Calculated properties

O6 Sn1 Sr2 Zr1 in P4/mmm, no. 123 by DFT (PBEsol) => V/N 13.7 Å³/atom
orthorhombic ZnSiN2 in Pna21, +0.5% biaxial strain in the (001) plane by PBE+D3(BJ)+U => electron band mass 0.34 mₑ
I2 Mn1, atomically thin sheet by DFT (r2SCAN) (remark: without LO-TO splitting) => highest Γ-point phonon frequency 205 cm⁻¹
cristobalite-type BPO₄, uniaxial strain ∥ [100]: -0.5% by DFT (r2SCAN) (remark: doubtful) => hole effective mass (harmonic mean over directions) 3.667 mₑ
C15 HfV2 in Fd-3m, -2% biaxial strain in the (001) plane by SevenNet-0 (machine-learned potential) => energy difference ΔE with respect to the unstrained lattice 3.187 meV/atom, mean biaxial stress (tension positive) -1.599 GPa
Zn2SeS in P3m1, P3m1 order with 38% unlike pairs by PBE+D4 (remark: doubtful: it includes the strain energy of another functional's geometry) => formation energy from the elements -0.82 eV/atom
Al1 N4 Sc3 in Cmmm, no. 65, (001) biaxial strain, ε = +0.8% by DFT (PBEsol) => energy difference ΔE with respect to the unstrained lattice 1.817 meV/atom, mean biaxial stress (tension positive) 3.740 GPa
LaNbO4 in P-4m2 by HSE06@PBE => calculated band-gap energy 3.39 eV; vs expt.: LaNbO4 (monoclinic fergusonite, C2/c): band gap 4.35 eV (powder, UV-vis diffuse reflectance)
Be1 Pb2 Sr1 Ti1 in P4/nmm, no. 129, (001) biaxial strain, ε = -0.75% by DFT (PBE) => crystal density 7.573 g/cc, avg. NN distance rNN 2.848 Å, maximum distance from Pb to its first-shell neighbors 2.736 Å
Cd1 Cs2 O6 Se2 in R3̄m, no. 166, cell parameters taken from Rb₂CdSe₂O₆ by DFT-LDA (remark: without LO-TO splitting) => highest Γ-point phonon frequency 820 cm⁻¹
Be3 Cd3 S1 Se5 in P3m1, no. 156, (0001) biaxial strain, ε = -3% by HSE06@PBE => calculated lowest direct bandgap 1.401 eV
Mo6 W1 in Fmmm, no. 69, +2.25% (001) biaxial strain, out-of-plane dimension fixed by r²SCAN+rVV10 => electronic DOS in a window of about ±0.2 eV centered on the Fermi energy 0.527 states/eV per atom, energy difference ΔE with respect to the unstrained lattice 29.95 meV/atom, mean biaxial stress (tension positive) 13.10 GPa
L12 Pd₃Fe by PW91 => magnetic moment per atom 1.06 Bohr magnetons per atom; vs expt.: saturation moment per atom 1.1 μB (magnetic induction)
MnP-type FeAs in Pnma, no. 62 by DFT (PBE) (remark: doubtful: the average over energy may be far from the value at the Fermi level itself, and can even change the other way) => electronic DOS in a window of about ±0.4 eV centered on the Fermi energy 0.584 states/eV per atom
α-cristobalite GeO2 in P41212 by DFT (PBE) => V/N 15.7 Å³/atom; vs expt.: GeO2 (P42/mnm): volume 9.23 Å³/atom (diffraction)
Pt2 S2 Se4 Ti1, atomically thin sheet, uniaxial strain of +2% parallel to the shortest primitive vector by SevenNet-0+D3(BJ) (machine-learned potential) => energy difference ΔE with respect to the unstrained lattice 1.422 meV/atom, 2D uniaxial stress σ (positive in tension) 0.683 N/m